First-principles data

Hf$_2$Ni$_3$CuGa$_2$ (P3m1, No. 156), under uniaxial strain of -0.75% in the [0001] direction | r2SCAN | lattice constant a 4.077 Å | lattice constant c 7.897 Å | density 10.75 g/cm³ | mean distance to the nearest neighbour 2.486 Å | shortest distance from Ni to its first shell of neighbours 2.408 Å | longest distance from Ni to its first shell of neighbours 2.729 Å
La$_3$Mg$_4$Y (P4/mmm, No. 123) | HSE06 | density of states within about 0.2 eV of the Fermi level 0.921 states/eV per atom
hexagonal La3MnAlS7 (P6_3, no. 173), alternating spin-up and spin-down (0001) planes | GW (G₀W₀@r2SCAN) | calculated smallest direct gap 3.370 eV
SnBiS (C2/m) | rev-vdW-DF2 | volume 30 Å³ per atom
SrPdBr6 (R-3), +2% uniaxial strain along [1-100], other dimensions held | r2SCAN | energy relative to the unstrained cell 1.101 meV/atom | uniaxial stress, positive in tension 0.648 GPa
MgTaRuAu (F$\bar{4}$3m, No. 216) | MACE-MPA-0 (machine-learned potential) (remark: without LO-TO splitting) | highest zone-center phonon frequency 267 cm⁻¹
ZrPd5Zn (P4/mmm) | MACE-MPA-0 (machine-learned potential) (remark: without LO-TO splitting) | highest zone-center phonon frequency 219 cm⁻¹
MoReS$_4$ (P$\bar{3}$m1, No. 164), at p = 1 GPa | r2SCAN+D3(BJ) | volume 17 Å³ per atom
AgAlS$_2$ (R$\bar{3}$m, No. 166) | PBEsol+U | hole mass (harmonic mean over directions) 0.637 m_e
MgO (P3m1, No. 156) | r2SCAN | volume 12 Å³ per atom [expt.: MgO (Fm-3m): volume 9.35 Å³/atom (300 K, diffraction)]
δ-Gd$_6$UO$_{12}$ | MACE-MPA-0 (machine-learned potential) | shear modulus (Hill average) 53.33 GPa | Young's modulus (Hill average) 141.2 GPa | elastic constant C11 208.9 GPa | elastic constant C12 113.9 GPa | elastic constant C13 85.40 GPa | elastic constant C33 214.9 GPa
full-Heusler MnIr$_2$Si | OFR2 | density of states within about 0.2 eV of the Fermi level 0.340 states/eV per atom | mean Fermi velocity 4.266 10⁵ m/s | spin polarisation near the Fermi level 73.80 % | largest spin moment on one atom 3.687 μB